First-principles data

Within hybrid DFT (HSE06), Pb2SeTe (space group #12) is found to have a calculated band gap of 0.97 eV. Experiment gives PbSe0.5Te0.5 (alloy, Fm-3m) a band gap of 0.3 eV (300 K, optical gap). Within rMS-RPBEl, L12 SnPt3 (space group #221) (+1% biaxial strain parallel to (111), zero out-of-plane strain) is found to have a calculated band gap of 0.00 eV. Within HSE12, Ni2BaP2 (space group #139) (under biaxial strain of +3.6% in the (001) plane) is found to have a calculated band gap of 0.00 eV. Measurements on unstrained Ni2BaP2 (122 type, I4/mmm) find a band gap of 0 eV (a metal, no gap). Within AM05, CuCo2Mg3 (space group #65) is found to have a calculated band gap of 0.00 eV. anticotunnite Li2O (+1.6% uniaxial deformation along [100]) was studied in PBEsol+D3, where its calculated band gap equals 5.67 eV. In experiments on unstrained Li2O (Fm-3m), the band gap is 8.0 eV. AsOBr (space group #129) (in the SbOBr lattice) was studied in DFT (r2SCAN), where its calculated band gap equals 1.14 eV. Within rev-vdW-DF2, NbTaHfC3 (space group #156) (under biaxial strain of +2.4% in the (11-20) plane) is found to have a calculated band gap of 0.00 eV. TaHfB4 (space group #71) was studied in DFT-LDA, where its calculated band gap equals 0.00 eV. BiCs4Sb3N4 (space group #8) was studied in hybrid DFT (HSE06) (remark: doubtful: it relaxed to a cell whose proportions differ from the given one's by over 8%), where its calculated band gap equals 0.00 eV. MgZnO2 (space group I41/amd) (-0.8% uniaxial strain along [001]) was studied in DFT (r2SCAN), where its calculated band gap equals 2.67 eV. In the lab, Mg0.5Zn0.5O (alloy) shows a band gap of 4.5 eV (film). B4 MgSe was studied in r2SCAN-L, where its calculated band gap equals 3.21 eV. In the lab, MgSe (zinc blende, F-43m) shows a band gap of 4.05 eV (300 K). 1T-TiTe2 (space group P-3m1) (+4.5% shear strain between [1-100] and [11-20]) was studied in HSE06+D3(BJ), where its calculated band gap equals 0.00 eV. Experimentally, unstrained TiTe2 (P-3m1) has a band gap of 0 eV (metallic, no gap). P2Sb2S3 (space group #166) was studied in DFT-LDA, where its calculated band gap equals 0.00 eV. LuCuGe (space group P63/mmc) (on the lattice of LuCuSi) was studied in HSE12s+SOC, where its calculated band gap equals 0.00 eV. Within TPSSh, TiAg2MgSe4 (space group #82) is found to have a calculated band gap of 1.77 eV. Within hybrid DFT (HSE06), Pb4S2SeTe (space group I-4m2) is found to have a calculated band gap of 0.55 eV. Within DFT-LDA, AgCsPo (space group #129) is found to have a calculated band gap of 0.26 eV. AlYF6 (space group #225) was studied in LDA (VWN), where its calculated band gap equals 7.14 eV. PtTiS2Se2 (space group #156) was studied in HSE06+D3(BJ), where its calculated band gap equals 0.19 eV. RhIr3Fe (space group #8) was studied in hybrid DFT (HSE06) (remark: not the ground state), where its calculated band gap equals 0.00 eV. Al7Y2Mg (space group #115) was studied in hybrid DFT (HSE06), where its calculated band gap equals 0.00 eV. PtPd3Nb2Ti6 (space group #107) was studied in optB88-vdW, where its calculated band gap equals 0.00 eV. Within hybrid DFT (HSE06), Rh3Ir (space group #123) is found to have a calculated band gap of 0.00 eV. Mo2SSe2Te (space group #160) (under biaxial strain of -1.2% in the (0001) plane) was studied in LC-ωPBE, where its calculated band gap equals 4.55 eV.